First-principles data

According to MACE-MPA-0 (machine-learned potential), BaPd2Ga in R-3m (under biaxial strain of -0.5% in the (0001) plane) has a cell volume per atom of 24.1 Å³ per atom. According to SCAN+rVV10, Hf4S in Pm-3m has a cell volume per atom of 21.2 Å³ per atom. At the LDA level, CsScS2 in P63/mmc shows a cell volume per atom of 23.9 Å³ per atom. According to HSE06, NbV3Mo2Si2 in Pmm2 (uniaxial strain ∥ [010]: +1.5%) has a cell volume per atom of 14.0 Å³ per atom. At the PBEsol level, Ir2Co2PtAl5 in C2/m shows a cell volume per atom of 12.9 Å³ per atom. According to BLYP, Ca2ZnS3 in P-3m1 has a cell volume per atom of 22.0 Å³ per atom. At the SevenNet-0 (machine-learned potential) level, Nb2Co3Ge in P63/mmc shows a cell volume per atom of 13.3 Å³ per atom. At the r²SCAN level, As4PbS8 in F-43m (at 4.5 GPa) shows a cell volume per atom of 22.1 Å³ per atom. At the MACE-MPA-0 (machine-learned potential) level, HfFeIr2 in P4/mmm shows a cell volume per atom of 15.2 Å³ per atom. According to GFN1-xTB (tight binding), ordered Ge0.375Sn0.375Si0.25 in Cm has a cell volume per atom of 26.4 Å³ per atom. At the r²SCAN level, ordered Hf0.5Ti1.5N in P4mm shows a cell volume per atom of 13.0 Å³ per atom. At the PBEsol level, ZnAl2SnN4 in Pm shows a cell volume per atom of 11.9 Å³ per atom. According to r²SCAN, zinc monoxide in P3m1 (uniaxial strain ∥ [11-20]: +2.4%) has a cell volume per atom of 11.9 Å³ per atom. In the lab, unstrained ZnO (P63mc) shows a volume of 11.90 Å³/atom (298 K, diffraction). According to r2SCAN+D3(BJ), KOsOBr4 in C2/m (-0.8% uniaxial strain along [001]) has a cell volume per atom of 25.1 Å³ per atom. According to MACE-MPA-0 (machine-learned potential), beta-cristobalite-like carbon dioxide has a cell volume per atom of 8.0 Å³ per atom. Experiment gives CO2 (Pa-3) a volume of 14.82 Å³/atom (150 K, diffraction). According to rigid-ion Morse (force field), CsCl-type burnt lime has a cell volume per atom of 12.0 Å³ per atom. Experimentally, CaO (Fm-3m) has a volume of 13.92 Å³/atom (298 K, diffraction). At the PBEsol level, Fe2Te3O12 in P21/c (remark: not the ground state) shows a cell volume per atom of 15.2 Å³ per atom. At the PBEsol level, SrPb5Te6 in C2/m (under biaxial strain of +3% in the (001) plane) shows a cell volume per atom of 34.8 Å³ per atom. According to PBEsol, L12 TiIr3 (external pressure of 2 GPa) has a cell volume per atom of 14.0 Å³ per atom. When TiIr3 (Pm-3m) at ambient pressure is measured, the volume is 14.21 Å³/atom (diffraction). At the SevenNet-l3i5 (machine-learned potential) level, Sr2Ni3 in P-3m1 shows a cell volume per atom of 24.9 Å³ per atom. At the PBEsol level, BaAgCuSb2 in P4/nmm shows a cell volume per atom of 24.2 Å³ per atom. At the r²SCAN level, MnGa4 in Im-3m (under biaxial strain of +1% in the (110) plane) (remark: not the ground state) shows a cell volume per atom of 17.3 Å³ per atom. At the PET-OMAD-S (machine-learned potential) level, Nb10PdPt in C2/m shows a cell volume per atom of 17.0 Å³ per atom. According to PBEsol, ordered Sr0.5Ca1.5RhAgN in Fmmm has a cell volume per atom of 19.4 Å³ per atom. According to r²SCAN, PbSi6CGe6 in Cm (under biaxial strain of -1% in the (001) plane) has a cell volume per atom of 20.0 Å³ per atom. According to SCAN+rVV10, Nb8Pd in Fmmm has a cell volume per atom of 17.3 Å³ per atom. According to BEEF-vdW, hcp krypton in P63/mmc (external pressure of 1.5 GPa) has a cell volume per atom of 42.5 Å³ per atom. According to rev-vdW-DF2, ordered W0.5Mo0.5S0.5SeTe0.5 in P3m1 (under biaxial strain of -1% in the (0001) plane) has a cell volume per atom of 20.6 Å³ per atom. At the r²SCAN level, Li2AlBSe4 in I-4 shows a cell volume per atom of 20.7 Å³ per atom. At the PBEsol level, Hf2TiSiC4 in P3m1 (P3m1 chemical order, 20% hetero-pairs) shows a cell volume per atom of 13.6 Å³ per atom. At the PBEsol level, Mn2Co3Ge in P63/mmc shows a cell volume per atom of 11.9 Å³ per atom. At the PET-OMat-S (machine-learned potential) level, GeSb2S4 in I-4m2 shows a cell volume per atom of 23.5 Å³ per atom.